Simulation summary

Within SevenNet-0 (machine-learned potential), ScCu<sub>3</sub>O<sub>6</sub> (space group Cmmm) (-1.5% uniaxial strain along [010]) is found to have an average volume per atom of 10.4 Å^3/atom. WV2C (space group Cmcm) (+2% uniaxial strain along [100]) was studied in r2SCAN, where its average volume per atom equals 11.4 Å^3/atom. HgBr<sub>2</sub> (space group Cmc2<sub>1</sub>) (at 3 GPa) was studied in r²SCAN+D3(BJ), where its average volume per atom equals 26.9 Å^3/atom. In the lab, HgBr2 (Cmc21) at ambient pressure shows a volume of 32.73 Å³/atom (diffraction). Sn<sub>3</sub>PtS<sub>7</sub>Te (space group R3m) was studied in PBEsol, where its lowest Γ-point phonon frequency excluding acoustic modes (imaginary reported as negative) equals 57.86 1/cm.